Computed values

We ran HISS on Al8 Ir1 (space group I4/mmm) ((110) plane strained biaxially by -0.75%) and found that its calculated band gap is 0.0 eV.
We ran HSE06+BSE on CH3Cl (space group Cmc21) and found that its binding energy of the lowest direct exciton is 2.702 eV, its energy of the lowest bright exciton is 6.003 eV and its refractive index at 589 nm with excitons is 1.637.
When Ru4CoIr7 (space group C2) is calculated with WC, the density of states within about 0.4 eV of the Fermi level is 0.972 states/eV per atom.
We ran GW (G0W0@PBE) on Ca2 I1 Sb1 (space group P3m1) (constrained to the Ca₂BiI lattice) and found that its calculated band gap is 2.7 eV.
When CsTlIn2ICl3 (space group Cm) is calculated with HISS (remark: doubtful), the hole mass (harmonic mean over directions) is 1.129 m_e.
When ZnWO4 (space group P2/c) (at 5 GPa) is calculated with hybrid DFT (HSE06), the volume is 11 Å³/atom. In the lab, ZnWO4 (P2/c) at ambient pressure shows a volume of 11.03 Å³/atom (diffraction).
When Pt4 S7 Se3 Sn1 (space group P3m1) (under 3 GPa pressure) is calculated with rev-vdW-DF2, the density of states within about 0.4 eV of the Fermi level is 0.173 states/eV per atom.
When Al3 La1 Ni4 (space group R3̄m) is calculated with PET-OMat-S (machine-learned potential), the shear modulus (Hill average) is 41.89 GPa, the Young's modulus (Hill average) is 111.1 GPa, the elastic constant C11 is 184.3 GPa, the elastic constant C12 is 98.94 GPa, the elastic constant C13 is 59.35 GPa and the elastic constant C33 is 166.5 GPa.
When Cu2 O4 Sc1 Y1 (space group P3̄m1) (under biaxial strain of -3.6% in the (0001) plane, other dimensions fixed) is calculated with TASK, the electron effective mass is 0.86 m_e.
When Be1 Mg1 O2 (space group I4̄2d) is calculated with RPA@r²SCAN, the formation energy is -2.9 eV/atom.
We ran DFT-PBEsol on Ag3 Au2 Co1 Sn8 (space group Pm) and found that its density of states within about 0.4 eV of the Fermi level is 0.443 states/eV per atom.
When H6 Pd1 Rb2 (space group Fm3̄m) (under biaxial strain of +1% in the (001) plane, other dimensions fixed) is calculated with LDA+SOC (remark: doubtful), the electron effective mass is 0.69 m_e.
We ran SevenNet-0 (machine-learned potential) on S1 Se3 Sr4 (space group P4/mmm) and found that its volume is 30 Å³/atom.
We ran DFT (LDA) on Rb3SbSeTe3 (space group R3m) and found that its formation energy is -0.7 eV/atom.
We ran r²SCAN0 on vacancy-ordered double perovskite cesium tellurium bromide (space group Fm3̄m) and found that its calculated band gap is 3.6 eV. As measured, it has an optical gap of 2.68 eV (powder, UV-visible absorption).
When Cs2 F2 I4 Ti1 (space group C2/m) is calculated with DFT-PBEsol, the reflectance at 589 nm is 12.75 %, the refractive index at 589 nm is 2.105, the extinction coefficient at 589 nm is 0.094, the refractive index at 193 nm is 2.026 and the extinction coefficient at 193 nm is 0.997.
When As1 B2 Sb1 (space group R3m) is calculated with hybrid DFT (HSE06), the calculated band gap is 1.2 eV.
We ran DFT (LDA) on Ge4 Se1 Te3 (space group Cm) (remark: doubtful) and found that its electron effective mass is 0.25 m_e.
We ran DFT (r2SCAN) on Ba1 Fe1 La1 O4 (space group I4mm) and found that its density of states within about 0.2 eV of the Fermi level is 0.208 states/eV per atom, its spin polarisation near the Fermi level is -72.25 % and its largest spin moment on one atom is 3.943 μB.
When Al1 As1 Ba1 O8 P1 (space group P3m1) is calculated with r²SCAN+D4, the density of states within about 0.4 eV of the Fermi level is 0.528 states/eV per atom.
We ran DFT (r2SCAN) on Ga5 In3 N7 Sb1 (space group Pm) and found that its volume is 16 Å³/atom.
When a 2D slab of hafnium disulfide (HfS₂) is calculated with MS2, the electron effective mass is 0.45 m_e.
We ran DFT (r2SCAN) on Be1 Se4 Zn3 (space group P4̄3m) (under uniaxial strain of +3% in the [001] direction) and found that its volume is 21 Å³/atom.
When L12 Fe₃Ge (spin-parallel state) is calculated with DFT-PBEsol, the volume is 12 Å³/atom. In the lab, Fe3Ge (P63/mmc) shows a volume of 12.21 Å³/atom (diffraction).